Computed values

HSE12s+SOC predicts that GaGeSb (P-3m1) has a calculated energy gap of 0.00 eV.

r²SCAN+SOC predicts that Pt4Pd3Si (I4/mmm) (+3.38% [110]/[001] shear strain) has a calculated energy gap of 0.00 eV.

SOGGA gives CdAlGaSe3Te (P1) ((100) in-plane biaxial strain of -1.5%) a calculated energy gap of 1.60 eV.

In experiments on unstrained BeO (wurtzite, P63mc), the band gap is 10.6 eV. PBEsol predicts that BeO (F-43m) (+1.5% biaxial strain in the (001) plane) has a calculated energy gap of 6.41 eV.

r²SCAN0 gives Y3Al2InN6 (C2/m) a calculated energy gap of 3.09 eV.

Experiment gives SrPtAs (P63/mmc) a band gap of 0 eV (a metal, no gap). rSCAN gives SrPtAs (P63/mmc) a calculated energy gap of 0.00 eV.

Experiment gives unstrained Ba5Ta4O15 (hexagonal layered perovskite, P-3m1) an optical gap of 3.97 eV (powder, 298 K, UV-vis diffuse reflectance). HSEsol predicts that Ba5Ta4O15 (P-3m1) ((0001) in-plane biaxial strain of +3%) has a calculated energy gap of 4.24 eV.

r2SCAN gives CuSn (P6/mmm) a calculated energy gap of 0.00 eV.

TM predicts that ZrTiHfN3 (Imm2) has a calculated energy gap of 0.00 eV.

HSE06 gives ZnSnF6 (R-3) a calculated energy gap of 6.35 eV.

DSH predicts that CaBiO2I (I4mm) has a calculated energy gap of 3.34 eV.

Experimentally, unstrained InGaZnO4 (R-3m) has a band gap of 3.27 eV (powder, optical gap). HSE06 gives indium gallium zinc oxide (R3m) (uniaxial [0001] strain of -1%) a calculated energy gap of 3.05 eV.